ordered Si0.5Sn0.5 (P6_3/mmc) by rSCAN → calculated bandgap energy 0.53 eV
cubic V3Si, (001) plane strained biaxially by +3% by PET-OMat-S (machine-learned potential) → energy difference ΔE with respect to the unstrained lattice 16.09 meV/atom, ⟨σ∥⟩ (tension positive) 7.051 GPa
IrNi3GeSi3 (Pm), (001) plane strained biaxially by -0.75% by PBEsol → calculated bandgap energy 0.00 eV
Ga2NP (P3m1), ε_[0001] = +2.4%, uniaxial by PBEsol → electronic density of states near the Fermi level (within about 0.2 eV) 0.098 states/eV per atom, energy difference ΔE with respect to the unstrained lattice 5.916 meV/atom, uniaxial stress (tension positive) 5.110 GPa
zinc-blende GaAs (F-43m), +3% uniaxial strain along [110] by SevenNet-0 (machine-learned potential) (remark: without LO-TO splitting) → highest optical phonon frequency at Γ 216 cm-1; vs measured: unstrained GaAs (F-43m): highest zone-centre phonon 269 cm⁻¹ (far-infrared ellipsometry)
alpha-Ti (P6_3/mmc), (0001)-plane biaxial strain: +2.4%, cell clamped out of plane by PBEsol (remark: without LO-TO splitting) → highest optical phonon frequency at Γ 185 cm-1
FeMo2 (P-3m1), P-3m1 ordering, 67% unlike pairs by vdW-DF-cx → enthalpy of formation 0.15 eV atom⁻¹
HfVO4 (Pmc2_1) by PBE (remark: doubtful: it includes the strain energy of another functional's geometry) → enthalpy of formation -2.88 eV atom⁻¹
SiSe2 (P3_121), (0001) plane strained biaxially by +0.5% by PBEsol → mean atomic volume 24.9 A^3/atom; vs measured: unstrained SiSe2 (Ibam): volume 28.25 Å³/atom (diffraction)
CdSn5O6 (P4mm) by LDA (remark: doubtful: it includes the strain energy of another functional's geometry) → enthalpy of formation -1.38 eV atom⁻¹
ZrNb3C4 (R-3m), (0001)-plane biaxial strain: +3%, cell clamped out of plane by PBE → mean nearest-neighbour distance 2.304 Å, min. Nb–1NN distance 2.293 Å, maximum first-shell bond length around niobium 2.298 Å
MgLu4Pd2Zn (R-3m) by WC → electronic density of states near the Fermi level (within about 0.2 eV) 0.535 states/eV per atom